When a sheet of Ga3SeS2 is calculated with r2SCAN, the lattice parameter along the a axis is 3.663 Å, the unit-cell parameter b is 19.02 Å and the vertical height h between the lowest and highest atoms is 4.703 Å.

We ran PBEsol on Au_{Ir} (site 3 of 5) in Co9Ir5 (P3m1) (20% Au) and found that its lattice parameter along the a axis is 2.626 Å, its c is 28.67 Å, its ⟨d_NN⟩ (dopant site, 12-fold coordination) is 2.681 Å and its relative change in volume per atom is 1.917 %.

We ran PBEsol on CdNaRbO2 (C2/c) and found that its lattice parameter along the a axis is 7.473 Å, its unit-cell parameter b is 10.04 Å, its c is 6.058 Å, its density ρ is 4.679 g/cc, its nearest-neighbor distance averaged over all atoms is 2.364 Å and its β angle of the conventional unit cell is 127.8 deg.

We ran r2SCAN on C_{S} in cooperite (platinum monosulfide) (1 in 16) and found that its lattice parameter along the a axis is 3.436 Å, its c is 6.168 Å, its ⟨d_NN⟩ (dopant site, 4-fold coordination) is 2.042 Å and its relative change in volume per atom is -2.470 %.

When Se_{Mo} in C40 moly disilicide (1 in 9) is calculated with r2SCAN, the lattice parameter along the a axis is 4.659 Å, the c is 6.562 Å and the relative change in volume per atom is 2.828 %.

When GaInCdO4 (Cm) is calculated with HSE06, the lattice parameter along the a axis is 10.85 Å, the unit-cell parameter b is 6.171 Å and the c is 6.387 Å.

In the lab, CoCu2Sr2O2Se2 (I4/mmm) shows a = 4.049, c = 18.357 Å (298 K, diffraction). We ran PBEsol on CoCu2Sr2O2Se2 (I4/mmm) and found that its lattice parameter along the a axis is 3.878 Å and its c is 19.15 Å.

When YNi6Ge6 (P6/mmm) is calculated with r2SCAN, the lattice parameter along the a axis is 5.124 Å, the c is 7.814 Å, the density ρ is 8.196 g/cc, the nearest-neighbor distance averaged over all atoms is 2.462 Å and the smallest interatomic separation is 2.419 Å.